Simulation summary

| compound | space group | functional | computed band gap E_g [eV] | measured |
|---|---|---|---|---|
| delafossite CuRhO2 | R-3m | hybrid DFT (HSE06) | 2.25 | band gap 1.9 eV (3-layer polytype, powder, absorption edge in diffuse reflectance) |